First-principles data

1. OsInO₄ (space group P2₁/c): optPBE-vdW magnetic moment 0.13 μB/atom
2. Ni₃Pd (space group Fmmm): r2SCAN+rVV10 magnetic moment 0.68 μB/atom [experimental value: Ni0.75Pd0.25 (alloy, Fm-3m): saturation moment per atom 0.59 μB]
3. Co3PtMn4 (space group Im-3m): MS0 magnetic moment 2.15 μB/atom
4. MnCd₃Se₄ (space group P4̄2m), constrained to the MnHg₃Se₄ lattice: PBEsol magnetic moment 0.00 μB/atom
5. MgNiO₂ (space group Pmmm): mBJ magnetic moment 0.00 μB/atom
6. TiCrN2 (space group P4/mmm): PBEsol magnetic moment 0.60 μB/atom
7. ZrMn₂O₆ (space group P3̄1m), constrained to the TiMn₂O₆ lattice: r2SCAN+rVV10 magnetic moment 0.67 μB/atom
8. CuCdHgAs₂O₈ (space group P1): PBEsol magnetic moment 0.08 μB/atom
9. Ti2CuIn (space group P4/mmm): HSE06 magnetic moment 0.52 μB/atom
10. IrRu (space group Pm3̄m): r²SCAN magnetic moment 1.19 μB/atom
11. VC2 (space group P6/mmm), on the lattice of VB2: r2SCAN+SOC magnetic moment 0.23 μB/atom
12. Mn₂CoPt (space group P4/mmm): rev-vdW-DF2+SOC magnetic moment 0.68 μB/atom
13. TiAl (space group Fd3̄m): r2SCAN+SOC magnetic moment 0.70 μB/atom
14. Gd₂Co₂Si₅Ge (space group Amm2): optB88-vdW+U magnetic moment 1.40 μB/atom
15. CaMnSiCO6 (space group R3): WC magnetic moment 0.50 μB/atom
16. AgCuF₆ (space group R3̄), -1.2% (112̄0) biaxial strain: TASK magnetic moment 0.00 μB/atom
17. Ba₂LaRuO₆ (space group P1̄): vdW-DF-C09 (remark: not the ground state) magnetic moment 0.30 μB/atom
18. ErSc3In2N6 (space group P3m1): PBEsol+SOC magnetic moment 0.24 μB/atom
19. KCoO₂ (space group P4/nmm), -2% (001) biaxial strain: AK13 (remark: not the ground state) magnetic moment 1.00 μB/atom
20. Lu6CoO12 (space group R-3): OFR2 magnetic moment 0.16 μB/atom
21. TiV2MoO6 (space group R3), +2.4% biaxial strain in the (11-20) plane, other dimensions held: r²SCAN (remark: doubtful) magnetic moment 0.20 μB/atom
22. MnIrCoGe (space group F4̄3m), under an applied pressure of 9 GPa: LDA magnetic moment 1.26 μB/atom
23. Eu₂O₂Se (space group P3̄m1), [112̄0] axis strained by -3%, remaining dimensions unchanged: PBEsol+SOC magnetic moment 2.39 μB/atom
24. VSnS2Se2 (space group P-3m1), -1% biaxial strain in the (0001) plane: OFR2 magnetic moment 0.17 μB/atom
25. La₂InFeO₆ (space group R3̄), constrained to the La₂GaFeO₆ lattice: HISS magnetic moment 0.50 μB/atom
26. MgMnCo2 (space group P4/mmm), -0.75% biaxial strain in the (001) plane: HSE03 (remark: doubtful: it relaxed to a cell whose proportions differ from the given one's by over 8%) magnetic moment 1.91 μB/atom
27. MnCr₂S₄ (space group P1̄), constrained to the MnCr₂Se₄ lattice: PBEsol magnetic moment 0.00 μB/atom [experimental value: unstrained MnCr2S4 (spinel, Fd-3m): saturation moment per atom 0.186 μB (low temperature, canted Mn sublattice)]
28. M'-GdTaO₄, +1% (001) biaxial strain: TASK magnetic moment 1.17 μB/atom [experimental value: unstrained GdTaO4 (C2/c): saturation moment per atom 1.147 μB (powder, saturating magnetisation at 2 K and 9 T)]
29. Mn2NiSn (space group F-43m): r²SCAN (remark: not the ground state) magnetic moment 2.10 μB/atom [experimental value: Mn2NiSn (alloy, Fm-3m): saturation moment per atom 0.7 μB (3 K, SQUID M(H) extrapolated from 7 T to zero field)]
30. Gd3CuO6 (space group P-1): LDA+U magnetic moment 2.10 μB/atom
31. Cu₂SnSiO₆ (space group Pmm2), constrained to the Cu₂SnGeO₆ lattice: HSEsol magnetic moment 0.20 μB/atom
32. TiPd₃Zn₂ (space group P4/mmm): LDA magnetic moment 0.00 μB/atom